First-principles data

* C16H16ClNO3 (space group P21): r2SCAN+rVV10 volume 9.4 Å^3/atom
* trigonal AgBr6RbRe (space group P-31c): r2SCAN+rVV10 volume 34.2 Å^3/atom
* tetragonal AgLaPdSi2 (space group I-4m2): r2SCAN volume 19.0 Å^3/atom
* trigonal BiCu3 (space group P-3m1): r2SCAN+rVV10 volume 16.8 Å^3/atom
* Y4AgIn (space group P4/mmm): r2SCAN volume 28.1 Å^3/atom
* monoclinic NdO14P5 (space group P2_1/c): r2SCAN volume 13.0 Å^3/atom [expt.: volume 12.81 Å³/atom (260 K, diffraction)]
* trigonal Ba3Bi2O9Sr (space group P-3m1): r2SCAN volume 16.6 Å^3/atom
* orthorhombic EuGeS4Zn (space group Fddd): r2SCAN volume 22.8 Å^3/atom [expt.: volume 23.04 Å³/atom (296 K, diffraction)]
* Ba4AuIn2 (space group I4/mmm): r2SCAN volume 40.3 Å^3/atom
* trigonal FeO6RaRu (space group P312): r2SCAN+U volume 14.7 Å^3/atom
* monoclinic C12H15NO2 (space group P2_1): r2SCAN+rVV10 volume 8.1 Å^3/atom
* trigonal Cd2F9SnTl3 (space group P-3m1): r2SCAN volume 18.3 Å^3/atom
* triclinic C10H10N2O3 (space group P-1): r2SCAN+rVV10 volume 8.4 Å^3/atom
* tetragonal AgGa2Zn5 (space group I4/mmm): r2SCAN volume 15.8 Å^3/atom
* rhombohedral AgBa6Pd (space group R-3): r2SCAN volume 53.8 Å^3/atom
* rhombohedral Co3MnSi4 (space group R3): r2SCAN volume 10.8 Å^3/atom